According to r²SCAN+rVV10, chalcopyrite CuAlSe2 (I-42d) has a bulk modulus of 75 GPa. Experimentally, CuAlSe2 (I-42d) has a bulk modulus of 84 GPa (chalcopyrite).
According to DFT (r2SCAN), InHf2O4N (Cmcm) has a bulk modulus of 181 GPa.
According to r²SCAN+U, lanthanum(III) tungstate (La2W3O12) (C2/c, No. 15) has a bulk modulus of 63 GPa. When it is measured, the bulk modulus is 63.4 GPa (powder, diamond-anvil-cell XRD to 6 GPa).
According to DFT (r2SCAN), ZnV4O11 (C2/m, No. 12) has a bulk modulus of 75 GPa.
According to DFT (r2SCAN), cadmium germanium phosphide (CdGeP2) (Pna21, No. 33) has a bulk modulus of 73 GPa.
According to DFT (r2SCAN), MnCoNi6 (Fm-3m, No. 225) has a bulk modulus of 205 GPa.
At the DFT (r2SCAN) level, Sc3GaO (Pm-3m, No. 221) shows a bulk modulus of 113 GPa.
According to DFT (PBEsol), Ti4VB2S2 (Cmce, No. 64) has a bulk modulus of 181 GPa.
At the r²SCAN+rVV10 level, AlAs (P42/mnm) shows a bulk modulus of 69 GPa. As measured, AlAs (zincblende, F-43m) has a bulk modulus of 77 GPa.
At the DFT (r2SCAN) level, Ag4CdP12 (P21/c, No. 14) shows a bulk modulus of 69 GPa.
According to r²SCAN+rVV10, Cs3BiSe3 (P213, No. 198) has a bulk modulus of 12 GPa.
According to DFT (r2SCAN), SrAgCuSiTe4 (P31, No. 144) has a bulk modulus of 36 GPa.